Computed values

Compound, Symmetry, System, Theory, Result, observed
Sc2Co3Ga9, Cmcm, -, PBE, mean atomic volume 15.1 A^3/atom, -
AgGaO2, P4/mmm, -, LDA, mean carrier speed at the Fermi energy 2.018 10⁵ m/s, -
ordered ZnSe0.5Te0.5, P3m1, -, PBE, mean atomic volume 26.6 A^3/atom, -
HCl, I4mm, at p = 4 GPa, PET-MAD-S 1.6+D3(BJ) (machine-learned potential), mean atomic volume 14.5 A^3/atom, HCl (Cmc21) at ambient pressure: volume = 19.77 Å³/atom (diffraction)